Simulation summary

crystal; space group; case; method; remark; result; observed
VPtSSe3; P3m1; -; HSE06; doubtful: the run may have ended in a false, metastable or unconverged electronic or spin state; net magnetic moment μ 0.18 μB per atom; -
B1 silver chloride; -; -; LDA; -; static relative permittivity 11.3; static permittivity = 12.3 (rock salt (B1), at 1 MHz)
rhombohedral YSc₂GaN₄; R3m; -; PBE; -; "elastic stiffness c13 86.98 GPa; elastic stiffness c33 375.2 GPa; elastic stiffness c44 80.37 GPa; Voigt-Reuss-Hill Poisson ratio ν_VRH 0.297; longitudinal wave velocity of the polycrystalline aggregate 7.488 km/s; isotropic aggregate V_S 4.024 km/s"; -
tetragonal Mn₂SeTe; P4̄m2; -; PBEsol; not the ground state; "mass density 4.831 g/cm^3; mean nearest-neighbour distance 2.564 angstrom; cell parameter a 4.251 angstrom; c lattice constant 6.018 angstrom; avg. NN distance at the Mn site (4 neighbors) 2.607 angstrom"; -
orthorhombic In₄B₄As₃Sb₅; Pmm2; +1.5% uniaxial strain along [100]; PBEsol; -; volume 23.5 A^3/atom; -
hexagonal AgSnN; P6₃mc; -; PBE; -; calculated E_gap 0.00 eV; -
tetragonal cadmium chloride; P4₂/mnm; -; PET-MAD-S 1.6 (machine-learned potential); -; volume 25.5 A^3/atom; CdCl2 (R-3m): volume = 24.94 Å³/atom (diffraction)
Rb2SnBrClI4; I4mm; -; r2SCAN; -; calculated lowest direct bandgap 0.759 eV; -
orthorhombic NiFe₂Cr₂O₈; Cmce; -; PBE+U; -; "cell parameter a 6.036 angstrom; cell parameter along the b axis 11.61 angstrom; c lattice constant 8.317 angstrom"; -
PtFe3SiS2; R-3m; -; PBE; -; "density of states within about 0.2 eV of the Fermi energy 0.816 states/eV per atom; spin polarization near the Fermi level -34.07 %; max. atomic spin moment m_s 1.774 Bohr magnetons"; -
rhombohedral perovskite cesium germanium chloride; -; +1.5% uniaxial strain along [1-100]; LDA; -; calculated E_gap 2.00 eV; -
orthorhombic Pd₃NiSi₈; Pmmm; -; MACE-MPA-0 (machine-learned potential); -; bulk modulus K 136 GPa; -
Ta2O5; Pmm2; -; PBE0@PBE; -; calculated E_gap 4.55 eV; Ta2O5 (Amm2): band gap = 4.0 eV (powder, diffuse reflectance)
V4S7Se; R3m; -; PBE; -; "density of states within about 0.4 eV of the Fermi energy 0.632 states/eV per atom; spin polarization near the Fermi level 30.08 %; max. atomic spin moment m_s 0.970 Bohr magnetons"; -
tetragonal NbNiSi₂; I4̄m2; -; PET-OMat-S (machine-learned potential); without LO-TO splitting; highest-frequency Γ mode without LO–TO splitting 410 cm^-1; -
NaTl-type LiGa; -; -; AM05; -; bulk modulus K 49 GPa; -
hexagonal SiGe; P6₃mc; -; Tersoff (force field); -; lowest optical-branch frequency at the BZ center (negative for an imaginary mode) 73.56 cm^-1; -
diopside (CaMgSi2O6); C2/c; -2% biaxial strain in the (001) plane; PBEsol; -; calculated lowest direct bandgap 5.380 eV; -
orthorhombic Al₄PSb₃; Pmm2; -; PBE0; -; calculated lowest direct bandgap 1.990 eV; -
monoclinic ZrPtNi₂Si₄; Pm; at 8 GPa; PBEsol; -; density of states within about 0.2 eV of the Fermi energy 0.357 states/eV per atom; -
cubic NbNiSi; F4̄3m; at 1.5 GPa; LDA; -; lowest optical-branch frequency at the BZ center (negative for an imaginary mode) 270.0 cm^-1; -
HfNbGe2O8; P-4m2; -; MACE-MPA-0 (machine-learned potential); -; formation energy from the elements -2.32 eV atom⁻¹; -
rock salt lutetium monosulfide; -; -; PBEsol; -; formation energy from the elements -1.95 eV atom⁻¹; formation enthalpy = -416.6 kJ/mol, or -2.159 eV/atom (powder, 298 K, Knudsen effusion mass spectrometry with Gibbs-Duhem integration)
tetragonal GaAl₆Sb₇; I4̄m2; -0.5% biaxial strain in the (001) plane; PBE; doubtful; conduction-band effective mass 0.16 m₀; -
HfNb5N6; C2/m; -2.4% uniaxial strain along [100]; MACE-MPA-0 (machine-learned potential); -; volume 11.2 A^3/atom; -
hexagonal MgCo₆Ge₆; P6/mmm; -0.5% biaxial strain in the (10-10) plane; PBE; -; "density of states within about 0.4 eV of the Fermi energy 0.582 states/eV per atom; ΔE vs. the undeformed cell 0.681 meV per atom; average in-plane stress (σ_xx + σ_yy)/2 (tensile > 0) -1.824 GPa"; -
alpha-quartz silica; P3₂21; -; PBEsol; -; total energy with respect to the P43212 structure 1.48 meV per atom; -
MgHg5S6; Cm; -; PET-OMat-S (machine-learned potential); -; formation energy from the elements -0.33 eV atom⁻¹; -
trigonal In₄Se₃S; P3m1; +2% biaxial strain in the (0001) plane; HSE06; -; calculated lowest direct bandgap 0.786 eV; -
rhombohedral Li₂TaSbO₆; R3; -1.2% biaxial strain in the (11-20) plane; PBEsol; -; volume 10.3 A^3/atom; -
cubic niobium nitride; Fm3̄m; -; PBE; -; "density of states within about 0.2 eV of the Fermi energy 0.498 states/eV per atom; modulus of rigidity (Hill average) 128.9 GPa; Young's modulus (Voigt–Reuss–Hill average) 339.8 GPa; elastic stiffness c11 658.0 GPa; elastic stiffness c12 138.0 GPa; elastic stiffness c44 77.25 GPa"; shear modulus = 165 GPa (Voigt average of elastic constants measured by neutron scattering), Young's modulus = 360 GPa (cubic, 298 K), C11 = 608 GPa (295 K, neutron scattering), C12 = 134 GPa (295 K, neutron scattering), C44 = 117 GPa (295 K, neutron scattering)
WSeTe; -; two-dimensional structure, +2.4% biaxial strain in its plane; SevenNet-l3i5 (machine-learned potential); without LO-TO splitting; highest-frequency Γ mode without LO–TO splitting 262 cm^-1; -